Calculated properties

formula; symmetry; system; method; remark; result; experimental value
Zr₆NiSe₂; P-62m, no. 189; -; SevenNet-l3i5 (machine-learned potential); -; atomic volume 20 Å³/atom; -
Cs₄HClBr₂; P2/m, no. 10; -; vdW-DF-C09; -; K0 13 GPa; -
ZnN₆; C2, no. 5; -3% biaxial strain in the (001) plane, other dimensions held; AM05; -; calculated band-gap energy 3.6 eV; -
Y2Zr2Rh3; R-3m; -; r²SCAN; -; formation energy -0.8 eV atom⁻¹; -
K₅CuP₂; R-3m, no. 166; -; PET-OMat-S (machine-learned potential); -; "Voigt–Reuss–Hill shear modulus 12.34 GPa; VRH-averaged elastic modulus E 30.55 GPa; elastic modulus C11 35.39 GPa; elastic modulus C12 16.90 GPa; elastic modulus C13 5.66 GPa; elastic modulus C33 47.70 GPa"; -
TaW₄MoC₆; P3m1, no. 156; -; PET-MAD-S 1.6 (machine-learned potential); -; K0 248 GPa; -
Bi₃S₄; R-3m, no. 166; -1.6% biaxial strain in the (0001) plane; r2SCAN+D3(BJ); doubtful; strain energy per atom 4.408 meV/atom; -
Sr₂CoPt₃Si₄; P-4m2, no. 115; -; r2SCAN+rVV10; -; atomic volume 18 Å³/atom; -
Ni₅PtSi₃; Amm2, no. 38; -; r2SCAN+rVV10; -; atomic volume 12 Å³/atom; -
MgLa₃N; Pmmm, no. 47; -3% biaxial strain in the (010) plane; GGA-PBEsol; -; atomic volume 26 Å³/atom; -
MoReS₄; P-3m1, no. 164; -; DFT-LDA; -; density of states within about 0.4 eV of the Fermi energy 0.563 states/eV per atom; -
AgInSn; F-43m; -; rSCAN; -; atomic volume 26 Å³/atom; -
OsO₂F₄; P6₁, no. 169; +1% biaxial strain in the (0001) plane; rVV10; -; atomic volume 14 Å³/atom; -
SnGe3Se4; Pmmm; -; PET-OMAD-S (machine-learned potential); -; atomic volume 23 Å³/atom; -
manganese sulfate; Cmcm, no. 63; -2.4% biaxial strain in the (001) plane; optB86b-vdW; -; calculated band-gap energy 1.4 eV; -
ZrTiSe₂H₂Br₂; R3m, no. 160; -2.25% biaxial strain in the (0001) plane; TASK; -; calculated minimum direct band gap 1.780 eV; -
TaMoCo₅Ru; P4/mmm, no. 123; -; MACE-MPA-0 (machine-learned potential); -; "Voigt–Reuss–Hill shear modulus 121.6 GPa; VRH-averaged elastic modulus E 312.6 GPa; elastic modulus C11 355.6 GPa; elastic modulus C12 192.4 GPa; elastic modulus C13 179.5 GPa; elastic modulus C33 372.5 GPa"; -
Zr3O; R-3c; +1.5% uniaxial strain along [11-20]; PET-OMat-S (machine-learned potential); -; atomic volume 18 Å³/atom; unstrained Zr3O (R-3c): volume 17.83 Å³/atom (diffraction)
CsTlTcFCl5; P42mc; -; r²SCAN; -; atomic volume 27 Å³/atom; -
Rb₄HfS₄; I-42m, no. 121; -; r²SCAN; -; hole eff. mass (directional harmonic avg.) 2.940 m0; -
PtNO₂F₆; Cmmm, no. 65; +1.6% uniaxial strain along [010]; r2SCAN-L; -; "density of states within about 0.2 eV of the Fermi energy 0.628 states/eV per atom; electron spin polarization in an energy window around EF -85.31 %; largest atomic spin magnetic moment 0.411 μB"; -
iron telluride; Cmcm, no. 63; on the lattice of VTe; r²SCAN; -; "density of states within about 0.4 eV of the Fermi energy 0.870 states/eV per atom; largest atomic spin magnetic moment 2.997 μB"; unstrained FeTe (P4/nmm): ordered moment 2 μB (for Fe, approximate value, slight excess Fe, neutron diffraction)
HfScIr₂; Pm-3m, no. 221; -; HSE; -; calculated band-gap energy 0.0 eV; -
zirconium disulfide; P6₃mc, no. 186; on the lattice of ZrSe2; r2SCAN+D3(BJ); -; "Voigt–Reuss–Hill shear modulus 15.70 GPa; VRH-averaged elastic modulus E 35.69 GPa; elastic modulus C11 110.1 GPa; elastic modulus C12 15.17 GPa; elastic modulus C13 -1.62 GPa"; -
BaIr₂Sn₅; Immm, no. 71; -; r²SCAN; -; calculated band-gap energy 0.0 eV; -
La₃LuSc₂O₉; P3m1, no. 156; -; MS0; -; average electron effective mass 1.75 m0; -
KF5; I41/amd; -; optB88-vdW; -; formation energy -1.2 eV atom⁻¹; -
Cd2Sn2SiO8; C2/m; at 7.5 GPa; GGA-PBEsol; doubtful; hole eff. mass (directional harmonic avg.) 1.735 m0; -
iridium monoboride; Cmcm, no. 63; -1.5% biaxial strain in the (010) plane; HSE; -; atomic volume 11 Å³/atom; -
Ca₂CdAsBi; Cmc2₁, no. 36; -; HSE; -; atomic volume 28 Å³/atom; -
Co3Cu2Al; C2/m; -; EAM (force field); "doubtful: it relaxed to a cell whose proportions differ from the given one's by over 8%; without LO-TO splitting"; highest optical phonon frequency at Γ 322 cm⁻¹; -
Sr₃NiN₂O; P4/mmm, no. 123; -; r²SCAN; not the ground state; largest atomic spin magnetic moment 1.066 μB; -